DFT results

crystal; space group; case; method; result; observed
ZrO2; P42/nmc; -; DD-r2SCANH with spin-orbit coupling; DD-r²SCANH E_g(min. direct) − E_g(fundamental) 0.08 eV; -
Ni4Cu7Zn intermetallic; P63; -; DFT (r2SCAN); "rigidity modulus 67 GPa; Young's modulus 178 GPa"; -
Hf2Ge2SbTe; P4/nmm; -; r2SCAN+rVV10; net magnetic moment μ 0.00 μB/atom; -
Zr2NiRuSi2; Pmc21; (102) surface, no spin; DFT (r2SCAN); surface energy 2.04 J m⁻²; -
HoScOs4 intermetallic; P63mc; (10-11) surface plane; DFT (r2SCAN); surface energy 2.48 J m⁻²; -
scheelite-type BaWO4; I41/a; interstitial H; derived from HSE06, and from the study of a defect (r2SCAN, against HSE06's band edges); H⁺ formation energy at the hydrogen donor level 2.20 eV; -
HfMo7; Im-3m; dilute Cu solute; DFT (r2SCAN); "solution energy of Cu 1.25 eV; enthalpy of dissolution per Cu atom at saturation 1.32 eV; Cu solute misfit volume ΔV -2.6 Å3; enthalpy of solution at saturation relative to that from the pure element 0.07 eV"; -
SmPd2Pb intermetallic; Pmma; (001) surface plane; DFT-PBEsol; E_vac − E_F 3.85 eV; -
magnesium titanium molybdenum oxide Mg8TiMo15O32; C2/m; -; r2SCAN+U; "mass density 5.40 g/cm^3; energy above the convex hull of competing phases 12 meV per atom"; -
cesium protactinium sulfide CsPaS3; Pm-3m; -; an optimally tuned hybrid (PBE-based); "tuned fraction of short-range exact exchange 25.6 %; quadratic spread of the Wannier function used to tune the functional 2.77 Å²"; -
sodium indium gallium oxide Na5In2Ga3O10; I-4; -; r2SCAN+rVV10; formation energy per atom -1.94 eV per atom; -
cadmium(II) chloride; P-3m1; -; r2SCAN+rVV10; net magnetic moment μ 0.00 μB/atom; -
silver aluminum tin selenide AgAlSnSe4; I-4; Be replacing Al; r2SCAN, against HSE06's band edges; "ionisation energy of the defect's deepest level with respect to the closer band edge 0.60 eV; acceptor transition level relative to the valence band maximum 0.60 eV; classical energy barrier to non-radiative capture at the defect 0.34 eV; acceptor PL peak energy 0.90 eV"; -
Tc3FeAl8 intermetallic; P4/mmm; -; DFT (r2SCAN); mean atomic volume 14.0 Å^3/atom; -
β-silver(I) iodide; P63mc; -; DFT (r2SCAN); mean atomic volume 35.6 Å^3/atom; volume = 34.03 Å³/atom (diffraction)
Be2WMoN4; Pmn21; -; DFT (r2SCAN); bulk modulus B_0 298 GPa; -
strontium germanate; Ia-3; -; DFT-PBEsol; net magnetic moment μ 0.00 μB/atom; -
MgAl3GeN5; Cmc21; B replacing Ge; r2SCAN, against HSE06's band edges; "acceptor transition level relative to the valence band maximum 0.93 eV; ionisation energy of the defect's deepest level with respect to the closer band edge 0.93 eV"; -
bismuth gold oxide BiAuO3; Pnma; -; HSE06+D3; formation energy per atom -0.54 eV per atom; -
YFe24Ni23 intermetallic; Fmmm; -; DFT-PBEsol; "rigidity modulus 89 GPa; Young's modulus 232 GPa"; -
barium copper indium sulfide BaCuInS3; Pmn21; -; hybrid DFT (HSE06); "computed minimum vertical gap between the valence and conduction bands 1.88 eV; computed energy gap including spin-orbit interaction 1.86 eV"; -
(001) Lu2Ti3O7S2 surface; P21/m; -; DFT (r2SCAN); ionization energy 6.96 eV; -
chalcopyrite InGaAs2; -; temperature: 300; Boltzmann equation in r2SCAN+rVV10; "orientation-averaged phonon thermal conductivity at room temperature from r²SCAN Boltzmann transport calculations 16.62 W/mK; r2SCAN BTE phonon thermal conductivity κ_ph in the direction of poorest heat conduction at room temperature 15.42 W/mK; κ_L anisotropy (max/min) at room temperature from the r²SCAN phonon BTE 1.12; average relative linewidth ⟨Γ/ω⟩ at room temperature from the r2SCAN phonon Boltzmann equation 0.80 %; ratio of coherence conductivity κ_c to total lattice thermal conductivity κ_L at room temperature (BTE with the r2SCAN functional) 1.00 %"; In0.5Ga0.5As (alloy, F-43m): thermal conductivity = 5 W/(m K) (polycrystal, lattice part, minimum of the alloy series)
Cs4Li3MgSbTe3; C2/m; -; HSE06+D3; computed band gap E_g 2.14 eV; -